Computed values

We ran r2SCAN+rVV10 on orthorhombic (CO2)(TeF6) in #65 and found that its volume is 13.9 Å³ per atom. We ran r2SCAN+D4 on triclinic Zn2FeRu(P2O7)2 in #2 and found that its volume is 11.0 Å³ per atom. We ran DFT (r2SCAN) on tetragonal TaNTe in #129 and found that its volume is 25.1 Å³ per atom. When Pr3Ni3Sb4 in I-43d is calculated with DFT (r2SCAN), the volume is 22.8 Å³ per atom. We ran rev-vdW-DF2 on orthorhombic CaIrGe2 in #63 and found that its volume is 18.9 Å³ per atom. When B9C2N9 in P-6m2 is calculated with r2SCAN+rVV10, the volume is 8.8 Å³ per atom. When MgCdSe2 in P-4m2 is calculated with HSE06+D3, the volume is 26.4 Å³ per atom. We ran hybrid DFT (HSE06) on tavorite-type iron fluorosulfate in #15 and found that its volume is 12.1 Å³ per atom. We ran DFT (r2SCAN) on cubic Ba2SnGeO6 in #225 and found that its volume is 13.0 Å³ per atom. We ran vdW-DF-cx on tetragonal hafnium silicon telluride in #129 and found that its volume is 21.2 Å³ per atom. In experiments on HfSiTe (P4/nmm), the volume is 21.84 Å³/atom (diffraction). We ran DFT (r2SCAN) on tetragonal Cu2ZnAl3PS5 in #81 and found that its volume is 18.9 Å³ per atom. We ran r2SCAN+D4 on ZnTa2S6 in P-31m and found that its volume is 20.6 Å³ per atom. We ran r2SCAN+rVV10 on Ta3AlC2 in P63/mmc and found that its volume is 13.1 Å³ per atom. As measured, Ta3AlC2 (P63/mmc) has a volume of 13.32 Å³/atom (293 K, diffraction). We ran DFT (r2SCAN) on tetragonal CaNi4Zn9 in #140 and found that its volume is 14.2 Å³ per atom. When CsLaAu2Bi2 in P63/mmc is calculated with DFT (r2SCAN), the volume is 34.1 Å³ per atom. When tetragonal Pd6Se in #123 is calculated with DFT (r2SCAN), the volume is 15.9 Å³ per atom. We ran DFT (r2SCAN) on triclinic YMo5ReSe8 in #1 and found that its volume is 21.2 Å³ per atom. When monoclinic SrMgCdP2 in #14 is calculated with DFT (PBEsol), the volume is 22.9 Å³ per atom. When V in Im-3m (no spin) is calculated with DFT (r2SCAN), the volume is 13.3 Å³ per atom. When V (Im-3m) is measured, the volume is 13.86 Å³/atom (diffraction). We ran DFT (r2SCAN) on Mg3Ni20As6 in Fm-3m and found that its volume is 12.6 Å³ per atom. When La2SiO5 in Cmc21 is calculated with DFT (r2SCAN), the volume is 14.6 Å³ per atom. We ran r2SCAN+U on Cu3VO4 in C222 and found that its volume is 13.9 Å³ per atom. We ran r2SCAN+rVV10 on trigonal Bi2Mn(TeO6)(SeO4)2 in #163 and found that its volume is 14.1 Å³ per atom. When cubic VRu8Si7 in #221 is calculated with DFT (r2SCAN), the volume is 12.5 Å³ per atom. When tetragonal MgFe2Rh4Hg2H in #139 is calculated with DFT (r2SCAN), the volume is 14.3 Å³ per atom. We ran hybrid DFT (HSE06) on Rb2Ce2Ti3O10 in Cmce and found that its volume is 13.6 Å³ per atom. We ran DFT (LDA) on hexagonal Ca2Os3Zn in #194 and found that its volume is 17.1 Å³ per atom. When rhombohedral yttrium oxychloride is calculated with HSEsol, the volume is 19.9 Å³ per atom. Experiment gives YOCl (P4/nmm) a volume of 16.75 Å³/atom (diffraction). We ran DFT (r2SCAN) on trigonal Y4O5Te in #164 and found that its volume is 16.1 Å³ per atom. We ran r2SCAN+rVV10 on GaAlSe3 in Cc and found that its volume is 24.8 Å³ per atom. When Na3Bi2O6 in P2/c is calculated with DFT (r2SCAN), the volume is 14.6 Å³ per atom. We ran r2SCAN+rVV10 on Ge3I4Br2 in Fdd2 and found that its volume is 34.6 Å³ per atom.